Simulation summary

- Ag3VSSe3 (R3m), chlorine dopant on a sulfur site (Cl_{S}), 1 in 4: DFT (LDA) (remark: doubtful) calculated max. energy gap near EF 0.279 eV
- LiNbO3-type MgTiO3 (R3c), Ir substituting for Ti, 7.14% Ir: PBEsol0 calculated max. energy gap near EF 2.484 eV, calculated highest occupied to lowest unoccupied eigenvalue gap 2.484 eV, total spin magnetic moment of the cell 1 Bohr magnetons, largest on-site spin moment 0.699 Bohr magnetons [experimental value: undoped MgTiO3 (geikielite, R-3): band gap = 3.7 eV]
- In7P3As4 (R3): DFT-r2SCAN calculated max. energy gap near EF 0.485 eV, calculated highest occupied to lowest unoccupied eigenvalue gap 0.485 eV
- La3NbO7 (Cmcm), neutral niobium vacancy defect (VNb), 44-atom cell: SOGGA calculated max. energy gap near EF 2.794 eV, calculated highest occupied to lowest unoccupied eigenvalue gap 0.000 eV [experimental value: undoped La3NbO7 (phase not stated): band gap = 3.9 eV (powder)]
- CsNaHgS2 (C2/m): DFT-r2SCAN calculated max. energy gap near EF 2.796 eV, calculated highest occupied to lowest unoccupied eigenvalue gap 2.796 eV
- rock salt MgSe, manganese dopant on a magnesium site (MnMg), 1 in 27: DD-r²SCANH (remark: doubtful: the step to a band edge, which was taken from another method's bands, may not hold here) calculated max. energy gap near EF 3.632 eV, calculated highest occupied to lowest unoccupied eigenvalue gap 3.632 eV [experimental value: undoped MgSe (zincblende, F-43m): band gap = 4.0 eV]
- Zn3S2Te (Imm2): DD-r²SCANH calculated max. energy gap near EF 2.612 eV, calculated highest occupied to lowest unoccupied eigenvalue gap 2.612 eV
- YScO3 (R3), lead dopant on a scandium site (PbSc) (site 2 of 2), 1 in 8: r²SCAN+rVV10 calculated max. energy gap near EF 3.073 eV, calculated highest occupied to lowest unoccupied eigenvalue gap 0.570 eV [experimental value: YScO3 (amorphous): band gap = 6.0 eV (film)]
- In2PSb (P1): DFT-HSE06 calculated max. energy gap near EF 0.565 eV, calculated highest occupied to lowest unoccupied eigenvalue gap 0.565 eV
- Al5NAs3Sb (P1), bismuth dopant on an antimony site (BiSb), 1 in 4: MN12-SX calculated max. energy gap near EF 0.230 eV, calculated highest occupied to lowest unoccupied eigenvalue gap 0.230 eV
- InGa2Al5N8 (P-4m2): DSH calculated max. energy gap near EF 4.374 eV, calculated highest occupied to lowest unoccupied eigenvalue gap 4.374 eV
- AgAuCl4, neutral Cl-on-Au antisite in a sheet, 36-atom cell: DFT-PBEsol calculated max. energy gap near EF 0.837 eV, calculated highest occupied to lowest unoccupied eigenvalue gap 0.837 eV
- Cs2LiMnH6 (P-3), neutral H interstitial, 30-atom cell: r²SCANh calculated max. energy gap near EF 2.193 eV, calculated highest occupied to lowest unoccupied eigenvalue gap 2.193 eV, total spin magnetic moment of the cell 5 Bohr magnetons, largest on-site spin moment 2.117 Bohr magnetons
- coloradoite (HgTe), antimony dopant on a mercury site (SbHg), 6.25% Sb: DFT-HSE06 calculated max. energy gap near EF 0.489 eV, calculated highest occupied to lowest unoccupied eigenvalue gap 0.000 eV [experimental value: undoped HgTe (zincblende, F-43m): band gap = 0.0 eV (298 K, zero-gap, direct)]
- Cu2CdSiS4 (Pmn2_1): DFT-HSE06 calculated max. energy gap near EF 2.335 eV, calculated highest occupied to lowest unoccupied eigenvalue gap 2.335 eV [experimental value: band gap = 2.52 eV (powder, UV/Vis/NIR diffuse reflectance)]
- GaAlN2 (R3m): DFT-r2SCAN calculated max. energy gap near EF 3.066 eV, calculated highest occupied to lowest unoccupied eigenvalue gap 3.066 eV